Computed values

When Mg6Cu7Al3Si2 [C2/m] is calculated with r2SCAN, the volume is 14.8 Å³/atom. When trigonal GaCo2Ge2 [P-3m1, No. 164] is calculated with r2SCAN, the volume is 13.4 Å³/atom. When tetragonal Nb5Eu2O9 [P4/mmm, No. 123] is calculated with PBE, the density is 7.22 g/cm³, the energy above competing phases is 37 meV/atom, the cohesive energy is 6.69 eV/atom and the states at Fermi level is 0.20 per eV per atom. When Ta3C2N [P63/mmc] (compare: mixture) is calculated with LDA against the same mixture, the energy in LDA above the mixture of its competing phases is 7 meV per atom. When trigonal magnesium hexafluorosilicate (MgSiF6) [P312, No. 149] is calculated with GW (G₀W₀@r2SCAN), the calculated band gap is 13.61 eV. We ran r2SCAN on cubic SnV2Hf [Fm-3m, No. 225] and found that its largest atomic moment is 2.57 μB, its magnetisation is 0.00 T and its lead of parallel spins over the best other order is -608 meV per magnetic atom. We ran r2SCAN+rVV10 on CsYHgSe3 [Cmcm] and found that its volume is 30.9 Å³/atom. Measurements on CsYHgSe3 (Cmcm) find a volume of 30.65 Å³/atom (153 K, diffraction). When rhombohedral EuCaS2 [R-3m, No. 166] is calculated with r2SCAN+rVV10, the density is 4.44 g/cm³, the energy above competing phases is 17 meV/atom, the cohesive energy is 5.16 eV/atom and the states at Fermi level is 0.26 per eV per atom. When tetragonal ReNbO4 [I41md, No. 109] is calculated with a study of an altermagnet's splitting in HSE06 (with r2SCAN's k-mesh correction) (remark: from a coarse k-mesh), the mean altermagnetic splitting in HSE06 is 0.244 eV. When tetragonal Cd3Pd4Li [P4/mmm, No. 123] (NSP calculation) is calculated with r2SCAN, the shear modulus is 39 GPa and the Young's modulus is 104 GPa. We ran r2SCAN+rVV10 on tetragonal MnLi2Se2 [P-42m, No. 111] and found that its formation energy is -1.12 eV/atom. When hexagonal Sr2TlO3Br [P-6m2, No. 187] is calculated with r2SCAN, the formation energy is -2.18 eV/atom. When tetragonal chromium dioxide (CrO2) [I4/m, No. 87] is calculated with r2SCAN, the largest atomic moment is 1.80 μB, the magnetisation is 0.67 T, the size of the spin polarisation at Fermi level is 100 % and the lead of parallel spins over the best other order is 53 meV per magnetic atom. When CrO2 (P42/mnm) is measured, the saturation magnetisation is 0.628 T (approximate value). We ran r2SCAN on orthorhombic pentalithium aluminate (Li5AlO4) [Pmmn, No. 59] and found that its calculated least direct gap is 5.80 eV. When hexagonal CuNa2P [P63/mmc, No. 194] is calculated with r2SCAN, the shear modulus is 30 GPa and the Young's modulus is 73 GPa. We ran r2SCAN on monoclinic PdCuKSe5 [P21/m, No. 11] and found that its formation energy is -0.50 eV/atom.